InBN2 in P-4m2, no. 115, uniaxial strain ∥ [110]: +1.5%; HSE06@PBE; theoretical band gap E_g 1.75 eV
petedunnite (CaZnSi2O6) in C2/c, no. 15; PBE+D3(BJ); V/N 11.1 Å³ per atom; vs experiment: volume 11.18 Å³/atom (diffraction)
ordered NbAs0.25P0.75 in Pmm2, no. 25; PBE; density of states N(E) averaged over approximately E_F ± 0.4 eV 0.288 states/eV per atom
Ta2VC3 in P-3m1, no. 164; r²SCAN; enthalpy of formation -0.65 eV atom⁻¹
NaBCl4 in Cmcm, no. 63; AM05; theoretical band gap E_g 5.63 eV
LaVO2S in P4/mmm, no. 123; PBE (remark: not the ground state); density of states N(E) averaged over approximately E_F ± 0.2 eV 0.553 states/eV per atom; spin polarisation near the Fermi level 45.91 %
MnFeCo2Pt2Ni2 in P4/mmm, no. 123, (001)-plane biaxial strain: +1.2%; PBE; lattice parameter a 3.821 angstrom; unit-cell edge length c 13.89 angstrom; crystal density 12.05 g/cc; average nearest-neighbor distance 2.522 angstrom; minimum first-shell coordination distance d_min of Mn 2.529 angstrom; d_max from Mn to its first coordination shell 2.702 angstrom
wurtzite boron phosphide, pressurized to 5 GPa; PBEsol; V/N 11.2 Å³ per atom; vs experiment: BP (F-43m) at ambient pressure: volume 11.68 Å³/atom (diffraction)
distrontium cuprate (Sr2CuO3) in Immm, no. 71, -2.4% (001) biaxial strain, out-of-plane dimension fixed; PBE; density of states N(E) averaged over approximately E_F ± 0.2 eV 0.124 states/eV per atom; elastic strain energy 12.82 meV per atom; mean in-plane stress σ_∥ (positive = tensile) -5.825 GPa
FeCoB2 in P21/m, +4.5% uniaxial strain along [001]; PBEsol; net spin moment 0.29 μ_B/atom
FeSi-type RuGe, +2% (111) biaxial strain, out-of-plane dimension fixed; HSE06 (remark: doubtful: the step to a band edge, which was taken from another method's bands, may not hold here); theoretical E_g (direct) 0.656 eV; vs experiment: unstrained RuGe (B20 cubic, P213): band gap 0.15 eV (ceramic, electrical resistivity)
Pb2ZrNbO6 in P4/mmm, no. 123, (001)-plane biaxial strain: -1%; r²SCAN; V/N 13.7 Å³ per atom
RuCu in P-6m2; rSCAN; V/N 12.8 Å³ per atom
Li2FeP2S6 in P312, +1.5% biaxial strain in the (0001) plane, other dimensions held; PBE; net spin moment 0.36 μ_B/atom
CdAl7 in P4/mmm, no. 123; PBEsol; bulk elastic modulus 75 GPa
CaCu5-type LaCo5, uniaxial strain ∥ [1-100]: -1.5%, transverse dimensions constant; PBEsol; average nearest-neighbor distance 2.479 angstrom; minimum first-shell coordination distance d_min of Co 2.401 angstrom; d_max from Co to its first coordination shell 2.463 angstrom
ordered TiSe0.25S1.75, freestanding sheet, uniaxial Δa/a_0 = -1.5%, with a the shortest lattice vector; PBEsol; WF 5.68 eV
TiMo3CN3 in P3m1, no. 156, (0001)-plane biaxial strain: -1.6%; r²SCAN; relative change in the (0001) interplanar spacing 0.747 %
CsReSe4 in I41/amd; MACE-MPA-0+D3(BJ) (machine-learned potential); lowest optical phonon frequency at Γ (imaginary shown as negative) -27.10 cm⁻¹
In2Ga3AlSb6 in P3m1, no. 156, (0001)-plane biaxial strain: +1%; rev-vdW-DF2; V/N 32.1 Å³ per atom
Mo4Co3Ni5Sn4 in P-43m, no. 215; SevenNet-0 (machine-learned potential); enthalpy of formation -0.01 eV atom⁻¹
PbLaScO4 in I4mm, no. 107; PBE; electron effective mass 0.48 m0
IrSb3 in Im-3, +1.6% uniaxial strain along [111]; PBEsol; V/N 25.1 Å³ per atom; vs experiment: unstrained IrSb3 (Im-3): volume 24.76 Å³/atom (diffraction)
sodium (Na) in Im-3m, no. 229; PBEsol (remark: doubtful); V/N 36.3 Å³ per atom; vs experiment: volume 37.98 Å³/atom (78 K, diffraction)
BaNi2PAs in P4mm, spins alternating (110) planes; PBE; theoretical band gap E_g 0.00 eV
CdFeTe2 in P-4m2, no. 115; PBE; V/N 31.5 Å³ per atom
Cu3Ag3Sn2 in P4mm, no. 99, (001)-plane biaxial strain: -1.5%; r²SCAN (remark: doubtful); elastic strain energy 1.251 meV per atom
CsKFe4As4 in Cmmm, -2.25% uniaxial strain along [100]; WC; density of states N(E) averaged over approximately E_F ± 0.2 eV 0.806 states/eV per atom; spin polarisation near the Fermi level -61.87 %; largest atomic spin magnetic moment 0.932 μ_B
MgCoF4 in Cmmm, no. 65; PBEsol; V/N 11.2 Å³ per atom
Cs2CuScCl6 in P-3m1, no. 164; PBEsol; crystal density 3.634 g/cc; average nearest-neighbor distance 2.707 angstrom; lattice parameter a 7.218 angstrom; unit-cell edge length c 5.946 angstrom; mean Sc-site bond distance (CN = 6) 2.477 angstrom
Ni2Cu3 in C2/m, no. 12; LDA (remark: doubtful: the average over energy may be far from the value at the Fermi level itself, and can even change the other way); density of states N(E) averaged over approximately E_F ± 0.2 eV 0.744 states/eV per atom
PbHg5SeTe5 in P3m1; PBE; V/N 37.6 Å³ per atom